First-principles data

VTaC2 (space group R-3m), (10-10) surface, 5.3 Å film by r2SCAN -> average DOS within approximately ±0.2 eV of the Fermi level 0.369 states/eV per atom
ordered Sb2Se0.5Te2.5 (space group C2/m, monoclinic), (010) surface plane, film thickness 4.2 Å by PBE -> VBM depth below vacuum 5.0 eV
Ge3As4 (space group P-43m), neutral Ge-on-As antisite, 28-atom cell by PW91 -> calculated E_LUMO − E_HOMO 0.000 eV
CSn (space group P63mc, hexagonal), N_C (site 2 of 2), doped with 25% nitrogen by LDA+SOC -> calculated E_LUMO − E_HOMO 0.000 eV
4Ha-NbSe2, nanosheet, number of layers: 2 by r2SCAN -> vacuum work function 5.8 eV [experiment: NbSe2 (P63/mmc): work function 5.9 eV]
ordered In0.5Ga0.5As (space group P-4m2, tetragonal), neutral V_In (site 2 of 2), 24-site supercell, all Δμ = 0 relative to the elemental phases by r2SCAN (remark: doubtful: it includes the strain energy of another functional's geometry) -> energy of formation 3.8 eV
AlAsInP (space group R3m, rhombohedral), (11-20) surface plane, film thickness 4.1 Å by HSE06 -> calculated band-gap energy 2.6 eV
ordered CdSe0.5Te0.5 (space group R3m, rhombohedral), (11-20) surface plane, film thickness 4.5 Å by HSE06@PBE -> calculated band-gap energy 2.7 eV
Pb3S2Se (space group I4/mmm), (110) surface, 9.1 Å film by PET-OMAD-S (machine-learned potential) -> surface formation energy 0.3 J/m^2
MgO (space group F-43m, cubic) by PBE -> calculated band-gap energy 3.6 eV [experiment: MgO (Fm-3m): band gap 7.8 eV]
Au2Sc (space group I4/mmm, tetragonal), (100) surface plane, film thickness 7.0 Å by r2SCAN (remark: doubtful: it includes the strain energy of another functional's geometry) -> surface formation energy 1.7 J/m^2
BrCuGaI3 (space group Cm, monoclinic) by vdW-DF-cx -> calculated band-gap energy 0.0 eV
BaSrTi2O6 (space group Fm-3m) by PBE (remark: doubtful: the cell and its end members may not have kept one structure) -> alloy formation enthalpy from the I4/mcm parent compounds SrTiO3 and BaTiO3 7.837 meV per atom
AlGeMn, slab model of the (100) surface, ~8 Å thick by RPBE -> magnetic moment 0.9 μ_B/atom
Cd3MgSe2Te2 (space group P3m1, trigonal), (11-20) surface plane, film thickness 9.0 Å by PBEsol (remark: doubtful: it includes the strain energy of another functional's geometry) -> surface formation energy 0.3 J/m^2
Cd3Hg2Se2Te3 (space group Cm) by r2SCAN -> a-axis lattice constant 7.850 Å, unit-cell parameter b 4.532 Å, c-axis lattice parameter 18.66 Å
monoclinic ZrO2 (space group P21/c) by PBEsol -> a-axis lattice constant 5.131 Å, unit-cell parameter b 5.215 Å, c-axis lattice parameter 5.297 Å, mass per unit volume 5.856 g/cc, average nearest-neighbor distance 2.084 Å, ∠(a, c) of the conventional cell 99.58 degrees [experiment: a = 5.151, b = 5.212, c = 5.317 Å (high-resolution neutron powder diffraction, on the paper's own axes), density 5.89 g/cm³ (baddeleyite)]
F7GeTl3 (space group P4/mbm, tetragonal) by PET-MAD-S 1.6 (machine-learned potential) -> formation enthalpy -2.4 eV atom⁻¹
Co2O6SnTi (space group R3, rhombohedral) by MACE-MPA-0 (machine-learned potential) -> transverse sound velocity vt of the polycrystalline aggregate 3.247 km s⁻¹, Debye temperature (elastic) 484.3 K
As3Mg2Sn2 (space group R3m, rhombohedral) by PBEsol -> average DOS within approximately ±0.4 eV of the Fermi level 0.382 states/eV per atom
AsCoRh (space group Pnma, orthorhombic), (010) surface plane, film thickness 5.7 Å by PBE -> magnetic moment 0.3 μ_B/atom
NiSi, slab model of the (100) surface, ~10 Å thick, outermost Si replaced by Ge by PBE -> calculated band-gap energy 0.0 eV
C3HfTa2 (space group P-3m1, trigonal) by PBEsol -> calculated band-gap energy 0.0 eV
ordered Hg0.4Zn0.6S (space group Cm, monoclinic), neutral V_S (site 2 of 5), calculated in a cell of 30 atoms by r2SCAN -> mean outward displacement of first-shell atoms from the defect site -0.198 Å, largest host-atom relaxation distance 0.604 Å
TiAu2 (space group I4/mmm), (110) surface, 4.8 Å film by PBEsol -> largest on-site spin moment 0.001 Bohr magnetons
KYOS (space group Pmm2), neutral Y-on-K antisite, 32-atom cell by r2SCAN -> calculated largest spacing between adjacent energy levels near the Fermi level 1.451 eV, calculated E_LUMO − E_HOMO 0.322 eV
SnGeSb4Se8 (space group Cm) by LDA (remark: doubtful: it includes the strain energy of another functional's geometry) -> formation enthalpy -0.3 eV atom⁻¹
CdMgO6Zn4 (space group R3, rhombohedral) by PBE+D3(BJ) -> harmonic average of the effective mass of holes over crystal directions 0.493 mₑ
C54-Si2Ti, (001) surface plane, film thickness 6.4 Å by PBEsol -> average nearest-neighbor distance 2.529 Å, geometric slab thickness excluding atomic radii 4.301 Å, shortest interatomic contact 2.512 Å
ZB AsGa, (110) surface plane, film thickness 10.2 Å by r2SCAN -> VBM depth below vacuum 5.2 eV [experiment: ionisation energy 5.5 eV (zinc blende, single crystal, (110) face, cleaved in UHV)]
As2NaSn2 (space group R-3m, rhombohedral), Si_As, substituted fraction x = 1/14 by PBE -> a-axis lattice constant 4.074 Å, c-axis lattice parameter 27.86 Å, average distance from the impurity site to the 3 nearest atoms 2.659 Å, relative change in mean atomic volume -0.017 %
PtSiV (space group F-43m, cubic), neutral Vac_V, calculated in a cell of 24 atoms by r2SCAN (remark: doubtful) -> average DOS within approximately ±0.4 eV of the Fermi level 0.490 states/eV per atom, spin polarization P close to the Fermi level 70.93 %, total magnetic moment per cell 3 Bohr magnetons, largest on-site spin moment 0.712 Bohr magnetons